Calculated properties

When CdHgZn2Te4 [R3m, no. 160] (+2.25% biaxial strain parallel to (0001)) is calculated with GGA-PBEsol, the volume is 32.0 Å³/atom.
In experiments on unstrained LiCl (Fm-3m), the volume is 17.00 Å³/atom (diffraction). When rocksalt lithium chloride [Fm-3m, no. 225] (-1% biaxial strain parallel to (001)) is calculated with PBE+D3(BJ), the volume is 15.7 Å³/atom.
We ran optB88-vdW on SnGeO2 [Cmc21] and found that its volume is 17.0 Å³/atom.
When GeSSe [P3m1, no. 156] is calculated with PBE+D3(BJ), the volume is 20.8 Å³/atom.
When GeSi3 [R-3m, no. 166] is calculated with GGA-PBEsol, the volume is 22.4 Å³/atom.
When InAl2P3 [P3m1] (-1% uniaxial strain along [1-100]) is calculated with GFN1-xTB (tight binding), the volume is 23.0 Å³/atom.
We ran PET-OMat-S (machine-learned potential) on Ta3S4 [C2/m, no. 12] and found that its volume is 17.5 Å³/atom.
We ran LDA on LaAgO2 [R-3m, no. 166] (at 5 gigapascals) and found that its volume is 17.9 Å³/atom.
When MgZn3Se4 [Pm, no. 6] is calculated with MACE-MPA-0 (machine-learned potential), the volume is 24.6 Å³/atom.
When Al2SeS [Cm] is calculated with PET-OMat-S+D3(BJ) (machine-learned potential), the volume is 22.9 Å³/atom.
When CuCd2GaTe4 [Cm, no. 8] is calculated with GGA-PBE, the volume is 32.0 Å³/atom.
When Cu4InBi [P-6m2, no. 187] (at 8 gigapascals) is calculated with r²SCAN, the volume is 15.4 Å³/atom.
We ran rev-vdW-DF2 on CrFeCl4 [Cm, no. 8] (+1.2% biaxial strain parallel to (001)) and found that its volume is 21.3 Å³/atom.
As measured, Fe (Im-3m) has a volume of 11.64 Å³/atom (10 K, diffraction). We ran SevenNet-0 (machine-learned potential) on hcp Fe [P63/mmc] and found that its volume is 10.3 Å³/atom.
When TiNbO4 [I-4m2, no. 119] (-1.2% biaxial strain parallel to (001)) is calculated with MACE-MPA-0 (machine-learned potential), the volume is 12.4 Å³/atom.
We ran PET-OMAD-S (machine-learned potential) on InGa4P4Sb [R3m, no. 160] (+1% strain applied along the [0001] axis) and found that its volume is 22.8 Å³/atom.
When TaMo2Cu2Al6 [Cm, no. 8] (-1.6% biaxial strain parallel to (001)) is calculated with PET-OMat-S (machine-learned potential), the volume is 14.8 Å³/atom.
We ran PET-OMat-S (machine-learned potential) on Sn2PbSeTe2 [P3m1, no. 156] and found that its volume is 32.1 Å³/atom.
Experiment gives Sr3Ru2O7 (I4/mmm) a volume of 12.96 Å³/atom (diffraction). We ran GGA-PBEsol on tetragonal bilayer strontium ruthenate and found that its volume is 12.9 Å³/atom.
When CuAu-ordered GaInP2 [P-4m2] (at 1.5 GPa) is calculated with PET-MAD-S 1.6+D3(BJ) (machine-learned potential), the volume is 22.1 Å³/atom.
We ran PET-OMat-S (machine-learned potential) on TiNb3C2N2 [P3m1, no. 156] (+1% biaxial strain parallel to (0001)) and found that its volume is 11.4 Å³/atom.
We ran MACE-MPA-0 (machine-learned potential) on Zr2SiPb [Pmn21, no. 31] and found that its volume is 21.4 Å³/atom.
When InGa5P3As3 [Cm, no. 8] (-1.5% biaxial strain parallel to (001)) is calculated with PET-OMat-S (machine-learned potential), the volume is 22.8 Å³/atom.
Experimentally, TiC (Fm-3m) has a volume of 10.13 Å³/atom (diffraction). We ran GGA-PBEsol on TiC (titanium carbide) [P63/mmc, no. 194] and found that its volume is 11.8 Å³/atom.
We ran PET-OMat-S (machine-learned potential) on Sr2CoWS6 [Fm-3m, no. 225] (at 2 gigapascals) and found that its volume is 20.4 Å³/atom.
We ran GGA-PBEsol on CsKSn2Cl6 [P4/mmm] and found that its volume is 33.2 Å³/atom.
We ran GFN1-xTB (tight binding) on TiMoSe4 [P-6m2, no. 187] (+2% strain applied along the [0001] axis) (remark: doubtful: it relaxed to a cell whose proportions differ from the given one's by over 8%) and found that its volume is 20.2 Å³/atom.
As measured, unstrained IrMn (P4/mmm) has a volume of 13.53 Å³/atom (diffraction). When IrMn [C2/m] (+1.5% biaxial strain in the (001) plane) is calculated with PET-OMat-S (machine-learned potential), the volume is 13.8 Å³/atom.
We ran SevenNet-l3i5 (machine-learned potential) on HfWGa6 [C2/m, no. 12] and found that its volume is 16.2 Å³/atom.
We ran GGA-PBEsol on Cd2SSe [R3m, no. 160] (+1.5% biaxial strain parallel to (0001)) and found that its volume is 26.9 Å³/atom.
When KNaBi2Hf4O12 [Pmm2, no. 25] (+1% biaxial strain parallel to (100)) is calculated with SevenNet-l3i5 (machine-learned potential), the volume is 14.5 Å³/atom.
We ran GGA-PBE on GeSiCSn [Cm] and found that its volume is 18.8 Å³/atom.